First-principles data

DFT-HSE06 run on HfZr2S3Se3 (space group P3m1), -4.5% strain applied along the [11-20] axis finished: calculated direct gap Eg,dir = 1.533 eV
DFT-PBE run on τ-AlMn (space group P4/mmm) finished: average volume per atom = 13.2 Å³ per atom
SevenNet-0 (machine-learned potential) run on Ba2CuS3 (space group P-6) finished: lowest q = 0 optical phonon frequency ν_opt (minus sign if imaginary) = 46.74 cm^-1
SevenNet-0 (machine-learned potential) run on VMo2NiSi2 (space group Pmma) finished: average volume per atom = 13.6 Å³ per atom
DFT (LDA) run on Si2SnGeO8 (space group Cmm2) finished: effective mass of electrons = 0.31 m_0
PBE+D3 run on In2PAs (space group F-43m) (remark: doubtful: it includes the strain energy of another functional's geometry) finished: relative energy E_rel (reference: R3m ordering) = 0.082 meV/atom
DFT-PBEsol run on Pb2SbVO6 (space group Pmm2) finished: net magnetic moment μ = 0.12 Bohr magnetons per atom
vdW-DF-cx run on B1 scandium mononitride finished: average volume per atom = 11.3 Å³ per atom [measured: volume 11.39 Å³/atom (diffraction)]
BLYP run on Ga2Al3P2As3 (space group Cm) finished: effective mass of electrons = 0.09 m_0
PBE+D3(BJ) run on CdCl2 (cadmium(II) chloride) (space group P-4m2) finished: average volume per atom = 28.4 Å³ per atom [measured: CdCl2 (R-3m): volume 24.94 Å³/atom (diffraction)]
DFT (LDA) run on ZrIr4Ga (space group F-43m) finished: average volume per atom = 15.9 Å³ per atom
DFT-PBEsol run on FeCo2Si6 (space group P-3m1) finished: average volume per atom = 12.6 Å³ per atom
DFT-PBEsol run on Cu4SnSiO8 (space group P2/m) finished: D(E) averaged from about 0.4 eV below to about 0.4 eV above EF = 0.622 states/eV per atom
DFT-r2SCAN run on WVO4 (space group P21/c), FM spin arrangement finished: calculated energy band gap = 0.00 eV
PBE0 run on HgPbSeTe (space group R3m) (remark: doubtful: the step to a band edge, which was taken from another method's bands, may not hold here) finished: calculated direct gap Eg,dir = 1.549 eV
PET-OMat-S (machine-learned potential) run on Hg2Zn2TeSe3 (space group Fmm2) finished: lowest q = 0 optical phonon frequency ν_opt (minus sign if imaginary) = 26.00 cm^-1